- cubic MoTi in No. 221: HSEsol density of states within about 0.2 eV of the Fermi energy 1.435 states/eV per atom, average Fermi velocity 5.111 10⁵ m/s
- MnNi5 in Cmmm, +2.25% shear strain between [100] and [010]: optB86b-vdW density of states within about 0.2 eV of the Fermi energy 1.177 states/eV per atom, degree of spin polarisation around EF -28.69 %, largest on-site spin moment 3.161 μB
- Hf2WC3 in P-3m1: r2SCAN density of states within about 0.2 eV of the Fermi energy 0.217 states/eV per atom, free-carrier plasma energy averaged over all directions 3.516 eV, in-plane Drude plasma frequency 3.567 eV, free-carrier plasma energy in the c direction 3.412 eV, direction-averaged resistivity scaling figure of merit (ρ0λ) 21.08 10⁻¹⁶ Ω m², in-plane ρ0 × λ (⊥ c) 20.20 10⁻¹⁶ Ω m²
- MnP-type nickel monosilicide: HSE06 density of states within about 0.2 eV of the Fermi energy 0.181 states/eV per atom
- tetragonal V2W in No. 139, on the lattice of Nb2W: TM density of states within about 0.2 eV of the Fermi energy 1.520 states/eV per atom, average Fermi velocity 2.996 10⁵ m/s
- cubic NbVW2 in No. 216: PBEsol density of states within about 0.2 eV of the Fermi energy 0.765 states/eV per atom, average Fermi velocity 6.050 10⁵ m/s, polycrystalline shear modulus in the Voigt-Reuss-Hill approximation 74.35 GPa, aggregate Young's modulus Y (VRH) 203.2 GPa, C11 397.1 GPa, C12 181.6 GPa
- tetragonal CuGeZr2 in No. 123, on the lattice of Ti2CuGe: r2SCAN density of states within about 0.2 eV of the Fermi energy 0.615 states/eV per atom
- fcc copper, +1% uniaxial strain along [110]: r2SCAN density of states within about 0.2 eV of the Fermi energy 0.286 states/eV per atom, average Fermi velocity 11.38 10⁵ m/s, free-carrier plasma energy averaged over all directions 9.231 eV, direction-averaged resistivity scaling figure of merit (ρ0λ) 6.603 10⁻¹⁶ Ω m², strain energy 0.568 meV/atom, uniaxial stress (tension positive) 1.493 GPa [experiment: unstrained Cu (Fm-3m): plasma energy = 9.3 eV (bulk, Drude parameter)]
- tetragonal Ga2IrRu in No. 123: PBEsol density of states within about 0.2 eV of the Fermi energy 0.455 states/eV per atom, average Fermi velocity 5.284 10⁵ m/s, polycrystalline shear modulus in the Voigt-Reuss-Hill approximation 103.4 GPa, aggregate Young's modulus Y (VRH) 270.9 GPa, C11 374.9 GPa, C12 168.4 GPa
- trigonal MoNbSi2 in No. 156: HSE06 density of states within about 0.2 eV of the Fermi energy 0.359 states/eV per atom
- hexagonal Al2HfPd4Ti in No. 187: BLYP density of states within about 0.2 eV of the Fermi energy 0.705 states/eV per atom
- β-ZrSi in Cmcm: r2SCAN-L density of states within about 0.2 eV of the Fermi energy 0.283 states/eV per atom, average Fermi velocity 4.845 10⁵ m/s
- Hf2ZrNbN4 in P4mm: PBEsol density of states within about 0.2 eV of the Fermi energy 0.348 states/eV per atom, polycrystalline shear modulus in the Voigt-Reuss-Hill approximation 161.9 GPa, aggregate Young's modulus Y (VRH) 408.9 GPa, C11 499.7 GPa, C12 251.4 GPa, C13 119.9 GPa
- TiAlSi in Cmcm: r2SCAN+SOC density of states within about 0.2 eV of the Fermi energy 0.394 states/eV per atom
- D022-GaMn3 in No. 139, -1% uniaxial strain along [001]: r2SCAN+rVV10 density of states within about 0.2 eV of the Fermi energy 0.519 states/eV per atom, average Fermi velocity 3.377 10⁵ m/s, degree of spin polarisation around EF -68.16 %, largest on-site spin moment 3.697 μB, strain energy 0.547 meV/atom, uniaxial stress (tension positive) -1.260 GPa [experiment: unstrained GaMn3 (I4/mmm): ordered moment = 2 μB (powder, for Mn, neutron diffraction)]
- tetragonal AlBNbTi2 in No. 123: PBEsol density of states within about 0.2 eV of the Fermi energy 0.613 states/eV per atom, polycrystalline shear modulus in the Voigt-Reuss-Hill approximation 92.31 GPa, aggregate Young's modulus Y (VRH) 230.0 GPa, C11 320.3 GPa, C12 49.66 GPa, C13 67.42 GPa
- cubic GaRh2Zn in No. 225: r2SCAN density of states within about 0.2 eV of the Fermi energy 0.267 states/eV per atom, average Fermi velocity 8.002 10⁵ m/s
- rhombohedral PdPt2Sb2 in No. 166, -1% uniaxial strain along [1-100]: PBEsol density of states within about 0.2 eV of the Fermi energy 0.365 states/eV per atom, strain energy 0.344 meV/atom, uniaxial stress (tension positive) -0.579 GPa
- tetragonal BaPdSr3 in No. 107: LDA density of states within about 0.2 eV of the Fermi energy 0.722 states/eV per atom
- Sc3NiCu2 in Cmmm, at 4 GPa: v2-sregTM density of states within about 0.2 eV of the Fermi energy 0.667 states/eV per atom
- rhombohedral PtTe in No. 166: optB88-vdW density of states within about 0.2 eV of the Fermi energy 0.524 states/eV per atom, average Fermi velocity 7.072 10⁵ m/s
- rhombohedral Al2Mn5 in No. 166: LDA density of states within about 0.2 eV of the Fermi energy 1.048 states/eV per atom, degree of spin polarisation around EF 41.34 %, largest on-site spin moment 1.943 μB
- tetragonal Ag3Cu in No. 139, on the lattice of Pd3Cu: PBEsol density of states within about 0.2 eV of the Fermi energy 0.256 states/eV per atom, average Fermi velocity 12.92 10⁵ m/s, free-carrier plasma energy averaged over all directions 9.277 eV, in-plane Drude plasma frequency 9.149 eV, free-carrier plasma energy in the c direction 9.526 eV, direction-averaged resistivity scaling figure of merit (ρ0λ) 7.763 10⁻¹⁶ Ω m²
- hexagonal zinc diphosphide in No. 194: optB88-vdW (remark: doubtful) density of states within about 0.2 eV of the Fermi energy 0.373 states/eV per atom
- tetragonal Ag2Au3 in No. 139: r2SCAN+SOC (remark: doubtful) density of states within about 0.2 eV of the Fermi energy 0.225 states/eV per atom
- Sn3Si6C in Imm2, at 4 GPa: LDA density of states within about 0.2 eV of the Fermi energy 0.132 states/eV per atom
- hexagonal Si2TaW in No. 187, on the lattice of WMoSi2: SCAN density of states within about 0.2 eV of the Fermi energy 0.482 states/eV per atom, average Fermi velocity 4.968 10⁵ m/s
- orthorhombic MoNV in No. 74: HSEsol density of states within about 0.2 eV of the Fermi energy 0.277 states/eV per atom
- Sr2AuO4 in I4/mmm, on the lattice of Sr2CuO4: MS-PBEl density of states within about 0.2 eV of the Fermi energy 0.082 states/eV per atom
- rhombohedral Co2PdSn4 in No. 166, +1.5% biaxial strain in the (0001) plane: MGGAC density of states within about 0.2 eV of the Fermi energy 0.599 states/eV per atom
- CaNi2Ge2 in I4/mmm: HISS density of states within about 0.2 eV of the Fermi energy 0.424 states/eV per atom
- cubic CoFeSiTi in No. 216, on the lattice of CrFeCoSi: PBEsol density of states within about 0.2 eV of the Fermi energy 0.504 states/eV per atom, average Fermi velocity 2.177 10⁵ m/s, degree of spin polarisation around EF 85.95 %, largest on-site spin moment 0.573 μB